Within PET-OMat-S (machine-learned potential), Ge3Si7 in R3m (remark: without LO-TO splitting) is found to have a maximum zone-center phonon frequency (no LO-TO splitting) of 480 cm-1. When Ge3Si7 (alloy, Fd-3m) is measured, the highest zone-centre phonon is 499 cm⁻¹ (film, Raman).
Within GGA-PBEsol, EuPd2Sn2 in P4/nmm (-1.5% biaxial strain in the (100) plane) (remark: doubtful) is found to have a DOS near EF (about ±0.2 eV) of 1.044 states/eV per atom and a near-EF spin polarization of 55.81 %.
Within GGA-PBE, KNaSi7 in P3m1 is found to have a V/N of 20.2 Å3/atom.
Within GGA-PBE, Heusler Co2FeIn in Fm-3m is found to have a V/N of 13.3 Å3/atom. Experimentally, Co2FeIn (Fm-3m) has a volume of 11.67 Å³/atom (diffraction).
Within GGA-PBE, PZT 50/50 (Pb2ZrTiO6) in I4mm (-1% strain applied along the [100] axis) is found to have an elastic strain energy of 0.311 meV atom⁻¹ and an applied uniaxial stress (σ > 0 for tension) of -0.843 GPa.
Within r²SCAN+rVV10, Li2NbBiO6 in R-3 (-3% biaxial strain in the (11-20) plane) is found to have a V/N of 10.6 Å3/atom.
GeSi7 in R3 (-1.5% biaxial strain in (0001), no Poisson relaxation) was studied in GGA-PBE (remark: doubtful), where its DOS near EF (about ±0.2 eV) equals 0.117 states/eV per atom.
GaAl6PAs6 in Imm2 ([010], [100] shear strain component = +4.5%) was studied in GGA-PBEsol, where its harmonic mean of the directional hole effective masses equals 0.222 m_0, its elastic strain energy equals 4.052 meV atom⁻¹ and its σ_shear equals 1.252 GPa.
trigonal tellurium (-1% equibiaxial strain in (0001)) was studied in HSE06, where its calculated bandgap equals 0.51 eV. In experiments on unstrained Te (P3221), the band gap is 0.33 eV.
Within GGA-PBE, Mn2Co4SnSb in R-3m (remark: doubtful: it includes the strain energy of another functional's geometry) is found to have a heat of formation of 0.00 eV/atom.
Within GGA-PBE, barium manganese arsenide (BaMn2As2) in I4/mmm (spin-restricted) is found to have a DOS near EF (about ±0.4 eV) of 1.315 states/eV per atom and an energy referenced to the solution from a ferromagnetic initial guess of 283.7 meV per Mn atom.
Within HSE06@PBE, KSbSe2 in P2/c (-4.5% biaxial strain in (100), no Poisson relaxation) is found to have a calculated Eg^dir of 1.615 eV.
Within rev-vdW-DF2, WMoS2Se2 in P-6m2 (-3.6% equibiaxial strain in (0001)) is found to have an elastic strain energy of 42.81 meV atom⁻¹ and an average in-plane stress (tensile positive) of -10.32 GPa.
PtNi5Si3 in Amm2 was studied in GGA-PBEsol, where its DOS near EF (about ±0.2 eV) equals 0.264 states/eV per atom.
silicon carbide (SiC) in P6_3/mmc was studied in GFN1-xTB (tight binding) (remark: doubtful), where its harmonic mean of the directional hole effective masses equals 1.734 m_0. Experiment gives SiC (6H, P63mc) a hole mass of 1 m_e (p-type, Hall measurements).
Na2PbGeS4 in C2/m was studied in GGA-PBEsol (remark: doubtful: it includes the strain energy of another functional's geometry), where its heat of formation equals -0.63 eV/atom.